Computed values

At the DFT (PBEsol) level, Hf2ZrTiS8 (I-42m) shows a volume of 19.7 Å³ per atom. According to PBE+D3(BJ), tungsten triselenide (P6/mmm, no. 191) has a formation energy of 0.26 eV per atom. According to DFT-LDA, Ni2In3 (P-3m1) has a volume of 16.9 Å³ per atom. As measured, Ni2In3 (P-3m1) has a volume of 17.65 Å³/atom (diffraction). At the SevenNet-0 (machine-learned potential) level, GdLaAg₄Sn₄ (P4mm, no. 99) (-1% biaxial strain in the (110) plane) shows a volume of 24.6 Å³ per atom. At the PET-OMat-S (machine-learned potential) level, LaBiIn₂O₆ (P3̄m1, no. 164) (-2.4% biaxial strain in the (0001) plane) shows an energy relative to the unstrained cell of 10.57 meV/atom and a mean in-plane stress, positive in tension of -4.638 GPa. According to TASK, SiC (C2/c) (remark: doubtful: the gap is so narrow that the bands may be crossed or inverted) has a calculated smallest direct gap of 0.128 eV. In experiments on SiC (cubic, F-43m), the smallest direct gap is 6.0 eV (300 K). According to r2SCAN meta-GGA, Ta₄WN₅ (P6̄m2, no. 187) has a density of 15.17 g/cm³, a mean distance to the nearest neighbour of 2.215 Å, a lattice constant a of 2.932 Å, a lattice constant c of 14.38 Å and a mean distance from the W site to its 6 nearest neighbours of 2.197 Å. At the DFT-LDA level, monoclinic indium monoselenide (C2/m, no. 12) (+2.25% biaxial strain in the (010) plane) shows an energy relative to the unstrained cell of 6.326 meV/atom and a mean in-plane stress, positive in tension of 2.005 GPa. At the GFN1-xTB (tight binding) level, Ga₂AlAs₃ (Imm2, no. 44) (+1% biaxial strain in the (001) plane) shows a volume of 23.4 Å³ per atom. According to MACE-MPA-0 (machine-learned potential), Sc₃NO₃ (R3̄m, no. 166) has a lowest optical phonon at the zone centre (negative if imaginary) of 125.6 cm⁻¹. At the r2SCAN meta-GGA level, Pb₃SeO₆ (Cmcm, no. 63) (at 3 GPa) shows a calculated band gap of 2.17 eV. According to DFT (PBE), Pb₂ZrNbO₆ (Fm3̄m, no. 225) (+2.25% shear strain between [110] and [001]) has a mean distance to the nearest neighbour of 2.189 Å, a shortest distance from Pb to its first shell of neighbours of 2.817 Å and a longest distance from Pb to its first shell of neighbours of 3.021 Å. According to DFT (PBEsol), Ga₄N₂PAs (Pm, no. 6) (+1.6% biaxial strain in the (010) plane) has a longest distance from P to its first shell of neighbours of 2.419 Å and a strain normal to the (010) plane of -1.213 %. At the r2SCAN meta-GGA level, a sheet of As2Te3 shows an ionization energy of 4.85 eV. At the DFT (PBE) level, a 2D slab of W₃S₄Se₂ (+1.5% uniaxial strain along a shortest lattice vector) shows a calculated band gap of 1.83 eV. At the MACE-MPA-0 (machine-learned potential) level, MgGeSi₂O₆ (R3, no. 146) (remark: doubtful: it relaxed to a cell whose proportions differ from the given one's by over 8%) shows a volume of 12.0 Å³ per atom. According to DFT (PBE), fcc iron (remark: not the ground state; doubtful: the run may have ended in a false, metastable or unconverged electronic or spin state) has a volume of 10.6 Å³ per atom. Experimentally, Fe (Fm-3m) has a volume of 11.89 Å³/atom (diffraction). At the DFT (PBE) level, InGaN2 (Pmc21) (-1% uniaxial strain along [001]) shows a volume of 13.7 Å³ per atom. According to PBE+D3(BJ), 1T-SnSSe (-1.6% biaxial strain in the (0001) plane) has an energy relative to the unstrained cell of 5.257 meV/atom and a mean in-plane stress, positive in tension of -2.222 GPa. According to DFT-LDA, CsAuF₂ (R3̄m, no. 166) (remark: doubtful: it relaxed to a cell whose proportions differ from the given one's by over 8%) has a formation energy of -1.50 eV per atom. At the DFT (PBEsol) level, InAlO3 (R32) (+1.6% biaxial strain in the (11-20) plane, other dimensions held) (remark: doubtful) shows a hole mass (harmonic mean over directions) of 1.742 m_e. At the LDA (VWN) level, Co₅Pd₂ (C2/m, no. 12) shows a magnetic moment of 1.28 μB per atom. According to DFT (PBE), ordered Al₀.₅Ga₁.₅O₃ (R3, no. 146) has a formation energy of -2.09 eV per atom. According to DFT (PBEsol), PdAu₄ (C2/m, no. 12) (-3% biaxial strain in the (010) plane) (remark: doubtful) has an energy relative to the unstrained cell of 14.20 meV/atom. At the PET-MAD-S 1.6 (machine-learned potential) level, Ga₄Al₃P₇ (R3m, no. 160) (remark: without LO-TO splitting) shows a highest zone-center phonon of 473 cm⁻¹. According to r2SCAN+D3(BJ), ordered WSe₀.₇₅Te₁.₂₅ (Pm, no. 6) (+1.5% biaxial strain in the (001) plane) has a density of states within about 0.4 eV of the Fermi level of 0.232 states/eV per atom, an energy relative to the unstrained cell of 6.457 meV/atom and a mean in-plane stress, positive in tension of 2.811 GPa. At the HSE06@PBE level, BiSb3SeTe5 (Cm) (remark: doubtful: the gap is so narrow that the bands may be crossed or inverted) shows a calculated band gap of 0.02 eV. According to r2SCAN meta-GGA, ordered Si₀.₅Ge₀.₅O₂ (P1, no. 1) (at 4 GPa) has a volume of 13.9 Å³ per atom. At the SevenNet-0 (machine-learned potential) level, Ca₃ZnS₄ (Pm3̄m, no. 221) shows a shear modulus (Hill average) of 31.84 GPa, a Young's modulus (Hill average) of 81.98 GPa, an elastic constant C11 of 115.9 GPa, an elastic constant C12 of 38.46 GPa, an elastic constant C44 of 27.92 GPa and a Poisson's ratio (Hill average) of 0.287. According to DFT (PBE), Ca₆PSbCl₆ (P4/mmm, no. 123) has a volume of 28.6 Å³ per atom. At the DFT (PBEsol) level, thallium bismuth sulfide (R3̄m, no. 166) shows a lattice constant a of 4.084 Å, a lattice constant c of 21.71 Å, a density of 7.584 g/cm³, a mean distance to the nearest neighbour of 2.904 Å, a shortest distance from Bi to its first shell of neighbours of 2.830 Å and a longest distance from Bi to its first shell of neighbours of 2.830 Å. Experimentally, it has a = 4.104, c = 21.872 Å (295 K, diffraction). At the PW91 level, CdCuS₂ (R3m, no. 160) (remark: doubtful: it includes the strain energy of another functional's geometry) shows a formation energy of -0.35 eV per atom.